orthorhombic Rb2PdF3Cl (Amm2), in the unit cell of K2PdF3Cl
functional: DFT (r2SCAN)
computed band gap: 1.77 eV

tetragonal BaPbO3 (I4/mcm), +1% biaxial strain in the (100) plane
functional: PBE0
computed smallest direct gap: 1.043 eV
energy relative to the unstrained cell: 2.088 meV/atom
mean in-plane stress, positive in tension: 2.092 GPa

monoclinic Bi2Te5 (bismuth telluride) (C2/m)
functional: DFT (LDA)
formation energy: -0.01 eV per atom

WGe2 (I4/mmm), -2% biaxial strain in the (001) plane
functional: DFT (PBEsol)
volume: 14.5 Å³ per atom

tetragonal Mg-Hf-Zn compound Mg2HfZn3 (P4/mmm)
functional: PET-OMAD-S (machine-learned potential)
remark: without LO-TO splitting
highest zone-center phonon frequency: 235 cm⁻¹

trigonal SrCr2Sb2 (strontium chromium antimonide) (P-3m1)
functional: DFT (r2SCAN)
density of states within about 0.2 eV of the Fermi level: 0.300 states/eV per atom
spin polarisation near the Fermi level: 100 %
largest spin moment on one atom: 3.930 μB

tetragonal La-Lu-Zr-Ga compound LaLuZrGa2 (I-4m2), at 4 GPa
functional: PET-OMat-S (machine-learned potential)
volume: 23.5 Å³ per atom

AlN (aluminum nitride), [0001], [11-20] shear strain component = +1.12%
functional: BEEF-vdW
computed band gap: 4.23 eV
expt.: unstrained AlN (wurtzite, P63mc): band gap = 6.2 eV (298 K)

hexagonal TaZr3C2N2 (P-6m2)
functional: PET-OMat-S (machine-learned potential)
elastic constant C44: 118.3 GPa
Poisson's ratio (Hill average): 0.248
longitudinal speed of sound in a polycrystal: 7.054 km/s
transverse speed of sound in a polycrystal: 4.084 km/s
elastic Debye temperature: 587.8 K

BaRhSnGe2 (I4mm)
functional: AM05
density of states within about 0.2 eV of the Fermi level: 0.350 states/eV per atom

Mg4ZnO5 (R-3m)
functional: DFT (LDA)
volume: 9.3 Å³ per atom

rhombohedral Pd-Au compound PdAu (R-3m)
functional: DFT (r2SCAN)
resistivity at 300 K: 4.0 μΩ cm
expt.: PdAu (alloy, Fm-3m): resistivity = 23.53 μΩ cm (293 K, recommended value from a critical evaluation of measurements)

hexagonal Ba-Ag compound BaAg5 (P6/mmm)
functional: DFT (PBEsol)
computed band gap: 0.00 eV

rhombohedral In3Ga4P7 (indium gallium phosphide) (R3m)
functional: PET-OMat-S+D3(BJ) (machine-learned potential)
remark: without LO-TO splitting
highest zone-center phonon frequency: 377 cm⁻¹

Cu3AsS4 (P-43m), +2.4% biaxial strain in the (001) plane, other dimensions held
functional: hybrid DFT (HSE06)
remark: doubtful
computed smallest direct gap: 0.778 eV
expt.: unstrained Cu3AsS4 (Pmn21): smallest direct gap = 1.44 eV (optical and photocurrent spectra)

tetragonal Mg-Pt-Pd compound MgPtPd2 (P4/mmm), -2% (001) biaxial strain
functional: vdW-DF-cx
lowest optical phonon at the zone centre (negative if imaginary): 125.4 cm⁻¹

Ag2HgSnSe2Te2 (Fmm2)
functional: hybrid DFT (HSE06)
formation energy: -0.28 eV per atom

LaMgZn2Al2 (P-3m1)
functional: DFT (PBEsol)
volume: 19.9 Å³ per atom

InAl3P2As2 (R3m), -1% biaxial strain in the (0001) plane
functional: DFT (r2SCAN)
static dielectric constant: 10.5

monoclinic Sr2Sb2O2S3 (C2/m)
functional: MACE-MPA-0 (machine-learned potential)
formation energy: -1.60 eV per atom

hexagonal La-Cu-In compound LaCu2In3 (P6/mmm)
functional: DFT (LDA)
formation energy: -0.29 eV per atom

monoclinic Ag-Cu-Ni-In compound Ag6CuNiIn4 (Cm)
functional: BLYP
remark: doubtful: it includes the strain energy of another functional's geometry
formation energy: 0.16 eV per atom

KAgC2 (P4/mmm)
functional: DFT (LDA)
remark: without LO-TO splitting
highest zone-center phonon frequency: 2011 cm⁻¹
expt.: highest zone-centre phonon = 1963 cm⁻¹ (Raman)

trigonal LiIrTe2 (lithium iridium telluride) (P-3m1)
functional: RPA@r2SCAN
formation energy: -0.59 eV per atom